First-principles data

Hg3Zn3SeTe5 in Pm, Li at the Hg position (site 2 of 3), 1 out of 6 | PBEsol | substitution energy -0.79 eV
GdNiPd3In in R3m | SevenNet-0 (machine-learned potential) | Hill shear modulus 29.19 GPa | polycrystalline Young's modulus (Hill) 81.28 GPa | max. Γ phonon freq. (computed cell) 250.9 cm^-1 | Poisson's ratio from the Hill-averaged bulk and shear moduli 0.392 | aggregate compressional wave velocity V_P 4.012 km s⁻¹ | transverse elastic wave velocity in the polycrystal 1.690 km s⁻¹
BaAl2S2Se2 in Cccm | r2SCAN | heat of formation -1.64 eV per atom
Cd2ZnHg5S2Te6 in Cm | TPSSh (remark: doubtful: it includes the strain energy of another functional's geometry) | E_mix (ref. CdHg3STe3 and CdZn3STe3, both Pmm2) 2.091 meV atom⁻¹
Hf3Ti2Ge3 in P6_3/mcm, Sn at the Ge position, 1 out of 12 | vdW-DF2 | N(E) within ~0.4 eV of E_F 0.677 states/eV per atom
MoNi7 in P-6m2 | HSE06 | N(E) within ~0.4 eV of E_F 0.680 states/eV per atom
Bi3SbTe6(0 1 0) surface in P2_1/m, film 8.6 angstroms in thickness | r2SCAN | surface energy 0.22 J/m2
Ti3Fe2Ga in P4/mmm | HSE06 (remark: doubtful: it includes the strain energy of another functional's geometry) | heat of formation -0.08 eV per atom
La2AsBi(11-20) surface in R-3m, film 8.9 angstroms in thickness | BEEF-vdW | conduction band minimum below the vacuum level 3.57 eV
Cr4AuGeC2(11-20) surface in P-6m2, film 5.8 angstroms in thickness | PBEsol | calculated energy band gap 0.00 eV
wolframite-type MgWO4 in P2/c | HSE06 | calculated energy band gap 4.88 eV; vs lab value: optical gap = 4.17 eV (at an unstated temperature, by ultraviolet–visible spectroscopy, on a sample made by solid-state reaction)
La6GeP2Te3 in P-1, neutral missing La atom (next to 2 Ge, 1 P and 3 Te), 36-atom cell, chemical potentials of the pure elements | r2SCAN | E_f 4.14 eV